DFT results

CaCo2Se4 in Fd-3m, No. 227; GGA-PBEsol; C44 27.97 GPa; Voigt-Reuss-Hill Poisson ratio ν_VRH 0.416
umangite (Cu3Se2), (001) plane strained biaxially by +1.5%; GGA-PBEsol; average DOS within approximately ±0.2 eV of the Fermi level 0.836 states/eV per atom; elastic strain energy 1.704 meV atom⁻¹; ⟨σ_∥⟩ (tension positive) 1.096 GPa
AlInN2 in P3m1, No. 156; r2SCAN+D4; lowest Γ-point phonon frequency excluding acoustic modes (imaginary reported as negative) 150.8 cm-1
rhombohedral BaO3Ti in R3m, No. 160; GGA-PBE; computed band gap E_g 2.37 eV; vs expt.: BaO3Ti (perovskite, P4mm): band gap = 3.3 eV (approximate)
zinc-blende GaP in F-43m, at 3 GPa; GW (G0W0@PBE); computed lowest direct band-gap energy E_dir 2.967 eV; vs expt.: GaP (zincblende, F-43m) at ambient pressure: smallest direct gap = 2.78 eV (300 K, at zone centre)
AuBe5-type Ni5Zr, (111) plane strained biaxially by -0.8%; GGA-PBE; average DOS within approximately ±0.2 eV of the Fermi level 1.155 states/eV per atom; spin polarisation near the Fermi level -22.15 %; largest single-site spin moment (m_max) 0.264 μB; elastic strain energy 1.864 meV atom⁻¹; ⟨σ_∥⟩ (tension positive) -2.751 GPa
AuMgPbY in F-43m, No. 216, (001) plane strained biaxially by -1%; GGA-PBE; ⟨σ_∥⟩ (tension positive) -0.571 GPa
4H diamond (C) in P63/mmc, No. 194; GW (G0W0@PBEsol); computed lowest direct band-gap energy E_dir 7.013 eV; vs expt.: C (diamond, Fd-3m): smallest direct gap = 7.4 eV (300 K)
GdPtBi in P42/mmc; GGA-PBEsol; E_f -0.70 eV/atom
CoK2NiO4 in P-3m1, No. 164; SevenNet-0 (machine-learned potential); cell volume per atom 12.4 Å³/atom
NiO3Sb in R-3c, No. 167; GGA-PBE; average DOS within approximately ±0.2 eV of the Fermi level 0.447 states/eV per atom
NbOS5TaTl2 in Pmmm, No. 47, at 3 gigapascals; PW91 (remark: doubtful); electronic DOS g(E_F) 0.214 states/eV per atom
STa2Te3, 2D form; GGA-PBEsol; average DOS within approximately ±0.2 eV of the Fermi level 0.689 states/eV per atom
MnPSe3 in R-3, No. 148, at 8 gigapascals; HSE; computed lowest direct band-gap energy E_dir 1.583 eV; largest single-site spin moment (m_max) 4.341 μB; vs expt.: MnPSe3 (R-3): ordered moment = 4.67 μB (for Mn, give or take 0.15, at 15 K, by neutron total scattering, on a powder); MnPSe3 (R-3) at ambient pressure: band gap = 2.29 eV (295 K, optical transmission)
Co5Cu in P-6m2, No. 187, (0001) plane strained biaxially by +3%; MEAM (force field); elastic strain energy 19.52 meV atom⁻¹; ⟨σ_∥⟩ (tension positive) 8.743 GPa
cubic CsPbF3 in Pm-3m; PBEsol+D3(BJ); cell volume per atom 21.9 Å³/atom; vs expt.: volume = 21.77 Å³/atom (diffraction)